Calculated properties

## In2TaAsO8 (Cmmm), using the Ga2TaAsO8 cell parameters
DFT-r2SCAN results
remark: without LO-TO splitting
highest-frequency Γ mode without LO–TO splitting: 997 cm^-1

## BSi2As (I-42d), using the BSi2P cell parameters
optB88-vdW results
remark: doubtful: the gap is so narrow that the bands may be crossed or inverted
calculated direct band gap: 0.059 eV

## NbTiMo2 (F-43m)
PET-OMAD-S (machine-learned potential) results
remark: without LO-TO splitting
highest-frequency Γ mode without LO–TO splitting: 278 cm^-1

## Al3NP2 (P3m1), at 10 GPa
DFT-r2SCAN results
cell volume per atom: 15.6 Å³/atom

## MgRhZn (Pm)
WC results
density of states within about 0.2 eV of the Fermi energy: 0.331 states/eV per atom

## CsCl-type LiPd (Pm-3m), +1% biaxial strain in the (111) plane
DFT-PBEsol results
cell volume per atom: 12.9 Å³/atom
observed: unstrained LiPd (Pm-3m): volume = 13.19 Å³/atom (diffraction)

## Nb3W5 (P4/mmm)
WC results
density of states within about 0.2 eV of the Fermi energy: 0.491 states/eV per atom

## Ti2TaPd (P4/mmm)
DFT-PBEsol results
cell volume per atom: 16.0 Å³/atom

## WPtCd (P4/nmm)
HISS results
cell volume per atom: 16.7 Å³/atom

## K2PtS2 (Cmc21), pressurized to 4 GPa
DFT-PBEsol results
calculated direct band gap: 1.764 eV

## C15 TaV2 (Fd-3m)
DFT-HSE06 results
softest optical mode frequency at q = 0 (negative if unstable): 18.77 cm^-1

## Sc6AlSnC2 (Fm-3m)
DFT-HSE06 results
density of states within about 0.4 eV of the Fermi energy: 0.270 states/eV per atom